{"compound": "tetragonal CoNi", "space_group": "P4/mmm", "system": "(3,3) superlattice", "method": "DFT (r2SCAN)", "net magnetic moment μ [μ_B/atom]": 1.3, "experiment": "Co0.5Ni0.5 (alloy, fcc, Fm-3m): saturation moment per atom 1.173 μB (298 K)"}
{"compound": "orthorhombic La2Y2Mg2AlGa", "space_group": "Pma2", "system": "(2,2) superlattice", "method": "TASK", "N(E) within ~0.4 eV of EF [states/eV per atom]": 0.553}
{"compound": "xenotime-type GdAsO4", "method": "DFT (PBEsol)", "remark": "doubtful", "hole effective mass mh* harmonically averaged over directions [m_e]": 2.504}
{"compound": "orthorhombic ZrTiTa2V4Ge4", "space_group": "Pmm2", "system": "(1,1) superlattice", "method": "DFT (LDA)", "remark": "doubtful: it includes the strain energy of another functional's geometry", "E_form [eV per atom]": -0.5}
{"compound": "tetragonal MgMnSe2", "space_group": "P4/nmm", "system": "(4,4) superlattice", "method": "MVS", "remark": "not the ground state", "net magnetic moment μ [μ_B/atom]": 1.2}
{"compound": "hexagonal HgP2", "space_group": "P6_3/mmc", "method": "DFT (PBEsol)", "volume [Å3/atom]": 21}
{"compound": "orthorhombic Gd2NiZn3", "space_group": "Pmm2", "method": "DFT (r2SCAN)", "net magnetic moment μ [μ_B/atom]": 2.5}
{"compound": "cubic PtGe2", "space_group": "Fm-3m", "method": "DFT (PBEsol)", "volume [Å3/atom]": 18, "experiment": "PtGe2 (Pnnm): volume 17.39 Å³/atom (diffraction)"}